According to WC, LiAlO₂ (space group P6₃/mmc, no. 194) has a harmonic average of the effective mass of holes over crystal directions of 1.170 m0.

At the HISS level, KRb3Li4Te4 (space group I4mm) (-1% biaxial strain in the (001) plane) shows a calculated bandgap energy of 3.44 eV.

According to DFT (PBEsol), MnCo₂Mg₃ (space group P4/mmm, no. 123) has a magnetization M of 0.69 Bohr magnetons per atom.

At the HISS level, GdPt3Ge (space group P4mm) (on the lattice of ScPt3Ge) shows a magnetization M of 1.44 Bohr magnetons per atom.

According to r2SCAN+rVV10, ordered Bi₂S₀.₅Se₀.₅Te₂ (space group R3m, no. 160) has an electron band mass of 0.22 m0.

According to HSE06+D3(BJ), ZrTaVMoS₈ (space group Pmm2, no. 25) has a magnetization M of 0.10 Bohr magnetons per atom.

According to DFT (PBEsol), CaPtPdGe₂ (space group I4̄m2, no. 119) (remark: without LO-TO splitting) has a highest optical phonon frequency at Γ of 244 cm⁻¹.

At the PET-OMat-S (machine-learned potential) level, ordered Mg₀.₅Hg₀.₅S (space group Cm, no. 8) (biaxial ε_∥ = +1%, (001) plane) shows an energy relative to the unstrained structure of 1.020 meV per atom and an average in-plane normal stress (+ tensile, − compressive) of 0.632 GPa.

At the DFT (PBEsol) level, CrCo₂Ni₉ (space group P4/mmm, no. 123) shows a density of electronic states g(E) within roughly 0.4 eV on either side of the Fermi level of 1.435 states/eV per atom, a near-E_F spin polarization of -35.32 %, a largest on-site spin moment of 1.745 Bohr magnetons, a magneto-crystalline anisotropy energy per atom (positive values indicate an easy axis) of -0.002 meV per atom, a uniaxial magnetocrystalline anisotropy constant K_u (positive for easy axis) of -0.028 MJ/m³ and an orbital magnetic moment μ_L of the most magnetic species of 0.110 Bohr magnetons.

According to DFT (r2SCAN), ZrSiC₂ (space group P3m1, no. 156) (biaxial ε_∥ = -0.75%, (0001) plane) has a harmonic average of the effective mass of holes over crystal directions of 0.308 m0, an energy relative to the unstrained structure of 1.423 meV per atom and an average in-plane normal stress (+ tensile, − compressive) of -2.244 GPa.

At the DFT (PBEsol) level, AgPtCuAl₅ (space group P4mm, no. 99) (+1.5% uniaxial deformation along [001]) shows a density of electronic states g(E) within roughly 0.2 eV on either side of the Fermi level of 0.296 states/eV per atom, an energy relative to the unstrained structure of 1.499 meV per atom and a longitudinal stress in uniaxial tension (+) or compression (−) of 2.025 GPa.

Experimentally, unstrained TiCu2Al (Fm-3m) has a volume of 13.66 Å³/atom (diffraction). According to MACE-MPA-0 (machine-learned potential), TiCu2Al (space group Fm-3m) (-2.4% biaxial strain in the (111) plane) has a volume per atom of 13.3 Å3/atom.